First-principles data

formula & symmetry & case & method & remark & result & experiment \\
\hline
FeB-type manganese monoboride & - & +1% axial strain in the [100] direction & PBE & - & magnetic moment 0.93 μB per atom & unstrained MnB (Pnma): saturation moment per atom = 0.96 μB \\
In₂GaN₃ & P3̄m1 & (101̄0) in-plane biaxial strain of +2.25% & PW91 & - & energy relative to the unstrained cell 6.870 meV/atom; mean in-plane stress, positive in tension 4.475 GPa & - \\
MgSiP2 & Pna21 & - & r2SCAN+D4 & - & electron effective mass 0.52 electron masses & - \\
Li₃Ni₄O₄F₃ & I4/mmm & - & PBE+U & - & largest spin moment on one atom 1.750 μB & - \\
HgI2 & - & sheet & PBE & without LO-TO splitting & highest zone-center phonon 128 cm⁻¹ & - \\
CoFe & P2₁/m & - & PBEsol & - & volume 10.9 Å³ per atom & CoFe (Pm-3m): volume = 11.66 Å³/atom (diffraction) \\
WSSe & P3̄m1 & -0.75% axial strain in the [112̄0] direction & optB88-vdW & - & volume 19.7 Å³ per atom & - \\
4H-silicon carbide & - & - & r2SCAN & - & formation energy -0.36 eV per atom & formation enthalpy = -66.6 kJ/mol (4H) \\
δ′-niobium mononitride & P6₃/mmc & external pressure of 10 GPa & PBE & - & volume 10.4 Å³ per atom & NbN (P63/mmc) at ambient pressure: volume = 10.55 Å³/atom (diffraction) \\
InGa₃N₄ & P3m1 & - & GFN1-xTB (tight binding) & - & volume 13.9 Å³ per atom & - \\
Li₂TaNbO₆ & C2 & (100) in-plane biaxial strain of -1% & PBEsol & - & calculated band gap 3.70 eV & - \\
NbMoN2 & P-3m1 & +3% biaxial strain in the (0001) plane & revPBE & - & density of states within about 0.2 eV of the Fermi level 0.491 states/eV per atom & - \\
MgZnO₂ & P3m1 & (0001) in-plane biaxial strain of +1.2% & rigid-ion Morse (force field) & - & energy relative to the unstrained cell 1.447 meV/atom; mean in-plane stress, positive in tension 1.537 GPa & - \\
RuCo₂PdSi₈ & P4/mmm & - & PBEsol & - & density of states within about 0.4 eV of the Fermi level 0.298 states/eV per atom & - \\
Ni3Al2Sb2 & Cm & - & PBE & - & density of states within about 0.2 eV of the Fermi level 0.420 states/eV per atom & - \\
HfZrN₂ & P6̄m2 & - & PBEsol & doubtful & mean Fermi velocity 5.837 10⁵ m/s & - \\